| compound | space group | system | functional | result | observed |
|---|---|---|---|---|---|
| Y2Sc2AlN5 | R3m | +2% uniaxial strain along [1-100], other dimensions held | EV93 | computed direct band gap 1.185 eV | - |
| Al3As2P | Imm2 | - | LDA | computed direct band gap 1.523 eV | - |
| SiSn | P63mc | -2% biaxial strain in the (0001) plane | HSE06 | computed direct band gap 1.284 eV; energy difference ΔE with respect to the unstrained lattice 10.88 meV/atom; mean in-plane stress (negative in compression) -3.313 GPa | - |
| Cd3Zn3S2Te4 | Cm | +0.5% biaxial strain in the (001) plane | AM05 | computed direct band gap 0.173 eV | - |
| Ca2SnGeSe4 | P2/m | -0.75% biaxial strain in the (001) plane | HSE06 | computed direct band gap 1.529 eV; energy difference ΔE with respect to the unstrained lattice 0.804 meV/atom; mean in-plane stress (negative in compression) -0.667 GPa | - |
| RbLiZnO2 | I-4m2 | - | SCAN0 | computed direct band gap 5.070 eV | - |
| manganese aluminum germanide (MnAlGe) | Pnma | on the lattice of MnAlSi | SCAN | computed direct band gap 1.060 eV | - |
| Ga3AlN4 | P3m1 | +2.4% biaxial strain in the (0001) plane, other dimensions held | DD-r2SCANH | computed direct band gap 3.721 eV | Ga3AlN4 (alloy, P63mc): band gap 3.95 eV (film, 106 nm, 300 K, spectroscopic ellipsometry) |
| ScInS2 | R3m | -1.2% biaxial strain in the (0001) plane | HSE06 | computed direct band gap 2.138 eV; energy difference ΔE with respect to the unstrained lattice 2.470 meV/atom; mean in-plane stress (negative in compression) -1.346 GPa | - |
| Sn3GeS2Se6 | P3m1 | +2.4% uniaxial strain along [1-100] | HSE12 | computed direct band gap 1.269 eV | - |
| NOClF4 | I4cm | at 1.5 GPa | HSE06+D3 | computed direct band gap 3.789 eV | - |
| beta-dialuminium titanium pentaoxide | - | +2% uniaxial strain along [001] | HISS | computed direct band gap 5.842 eV | - |
| Y6MoO12 | R-3 | - | HSEsol | computed direct band gap 3.686 eV | - |
| Li2MgZnSb2 | P-4m2 | - | SOGGA | computed direct band gap 0.821 eV | - |
| Pb2SeTe | P4/nmm | +2.4% biaxial strain in the (001) plane, other dimensions held | r2SCAN | computed direct band gap 0.835 eV | unstrained PbSe0.5Te0.5 (alloy, Fm-3m): band gap 0.3 eV (300 K, optical gap) |
| Ra2SrS3 | Immm | - | SOGGA11 | computed direct band gap 3.230 eV | - |